DFT results

| Formula | Symmetry | System | Method | Remark | Result | measured |
|---|---|---|---|---|---|---|
| Hf₂ZrTiSi₄ | Pm | (010) biaxial strain, ε = +1.6% | RPBE | - | density of states within about 0.2 eV of the Fermi energy 0.287 states/eV per atom | - |
| HfN | Fm3̄m | using the NbN cell parameters | DFT-LDA | - | density of states within about 0.2 eV of the Fermi energy 0.282 states/eV per atom; average v_F 11.55 10⁵ m/s | - |
| AuCu3-type YSn₃ | - | - | DFT-LDA | doubtful | density of states within about 0.2 eV of the Fermi energy 0.458 states/eV per atom | - |
| Na₂Ga₂SSe₃ | P3m1 | using the In₂Ga₂SSe₃ cell parameters | PBE+D3(BJ) | - | density of states within about 0.2 eV of the Fermi energy 1.066 states/eV per atom | - |
| B2 LaHg | - | - | WC | - | density of states within about 0.2 eV of the Fermi energy 1.379 states/eV per atom; average v_F 3.532 10⁵ m/s; free-carrier plasma energy averaged over all directions 4.878 eV; mean ρ_0 × λ over crystal directions 9.986 10⁻¹⁶ Ω m² | - |
| TiTaCN | R3m | external pressure of 2 GPa | DFT-LDA | - | density of states within about 0.2 eV of the Fermi energy 0.319 states/eV per atom; average v_F 6.980 10⁵ m/s | - |
| Ti₄Si₃Ge | P2/m | (001) plane strained biaxially by +2.4%, remaining dimensions unchanged | GGA-PBEsol | - | density of states within about 0.2 eV of the Fermi energy 0.554 states/eV per atom; energy difference ΔE with respect to the unstrained lattice 12.91 meV atom⁻¹; mean in-plane stress σ_∥ (positive = tensile) 6.354 GPa | - |
| AuIn | Cmmm | external pressure of 3 GPa | PW91 | - | density of states within about 0.2 eV of the Fermi energy 0.265 states/eV per atom; average v_F 13.02 10⁵ m/s | - |
| Ni2Ge | P63/mmc | at 6 GPa | GGA-PBE | - | density of states within about 0.2 eV of the Fermi energy 0.604 states/eV per atom | - |
| HfPtSi2 | Pmmm | on the lattice of TiPtSi2 | GGA-PBE | - | density of states within about 0.2 eV of the Fermi energy 0.448 states/eV per atom; average v_F 6.038 10⁵ m/s | - |
| TaNi₃ | I4/mmm | using the TaPd₃ cell parameters | rev-vdW-DF2 | - | density of states within about 0.2 eV of the Fermi energy 0.506 states/eV per atom; average v_F 3.605 10⁵ m/s; highest spin moment of any atom 0.000 μ_B | - |
| Pd₂Ge | P6₃/mmc | - | DFT-LDA | - | density of states within about 0.2 eV of the Fermi energy 0.578 states/eV per atom | - |
| CuBr₂ | P3̄m1 | - | r2SCAN+rVV10 | - | density of states within about 0.2 eV of the Fermi energy 0.996 states/eV per atom; average v_F 1.782 10⁵ m/s; spin polarization near the Fermi level -99.69 %; highest spin moment of any atom 0.463 μ_B | CuBr2 (C2/m): ordered moment 0.39 μB (for Cu, 1.8 K, neutron powder diffraction) |
| MgZrInC | P6̄m2 | - | PBEsol+SOC | - | density of states within about 0.2 eV of the Fermi energy 0.332 states/eV per atom | - |
| RuPt₂Ni₃Si₃ | Amm2 | - | r²SCAN | - | density of states within about 0.2 eV of the Fermi energy 0.421 states/eV per atom | - |
| PAs | R3m | - | GGA-PBEsol | doubtful: it relaxed to a cell whose proportions differ from the given one's by over 8% | density of states within about 0.2 eV of the Fermi energy 0.080 states/eV per atom | - |
| MnSn₂ | I4/mcm | +1% strain applied along the [100] axis | GGA-PBE | - | density of states within about 0.2 eV of the Fermi energy 0.554 states/eV per atom; spin polarization near the Fermi level -22.99 %; highest spin moment of any atom 2.381 μ_B; energy difference ΔE with respect to the unstrained lattice 0.733 meV atom⁻¹; uniaxial stress (+ tensile, − compressive) 1.404 GPa | unstrained MnSn2 (I4/mcm): ordered moment 2.33 μB (for Mn, neutron diffraction) |
| Al | - | - | GGA-PBEsol | - | density of states within about 0.2 eV of the Fermi energy 0.408 states/eV per atom; G_H 30.53 GPa; aggregate Young's modulus Y (VRH) 81.58 GPa; E − E(P63/mmc) -13.98 meV atom⁻¹; ν_H 0.336; longitudinal wave speed c_L in a polycrystal 6.673 km/s | shear modulus 26 GPa (typical value), Young's modulus 69 GPa (bulk), Poisson's ratio 0.33 (cast), longitudinal speed of sound 6300 m/s (typical value) |
| MnFe₄Co₃ | Cmm2 | - | WC | - | density of states within about 0.2 eV of the Fermi energy 1.066 states/eV per atom; spin polarization near the Fermi level -10.72 %; highest spin moment of any atom 2.597 μ_B | - |
| Rh₂Ni | P3̄m1 | - | GGA-PBEsol | - | density of states within about 0.2 eV of the Fermi energy 1.626 states/eV per atom; average v_F 3.414 10⁵ m/s; spin polarization near the Fermi level -12.15 %; G_H 141.1 GPa; aggregate Young's modulus Y (VRH) 360.0 GPa; second-order elastic constant C11 489.1 GPa | - |
| CoPt | Pm3̄m | - | GGA-PBEsol | - | density of states within about 0.2 eV of the Fermi energy 1.711 states/eV per atom; highest spin moment of any atom 1.886 μ_B | CoPt (CuAuI type, P4/mmm): ordered moment 1.6 μB (for Co, atomically ordered) |
| Mg6Zn2CN | P4/mmm | +0.8% biaxial strain in the (100) plane | r²SCAN | - | density of states within about 0.2 eV of the Fermi energy 0.320 states/eV per atom | - |
| cubic NiO | - | - | GGA-PBE | not the ground state | density of states within about 0.2 eV of the Fermi energy 0.541 states/eV per atom; average v_F 2.876 10⁵ m/s; spin polarization near the Fermi level 9.90 %; highest spin moment of any atom 1.468 μ_B | ordered moment 2.2 μB (for Ni, 300 K, magnetic X-ray scattering) |
| SnSi₂CGe₂ | P3m1 | - | LAK | doubtful: the cell's symmetry or starting geometry may have kept it from a lower structure | density of states within about 0.2 eV of the Fermi energy 0.244 states/eV per atom | - |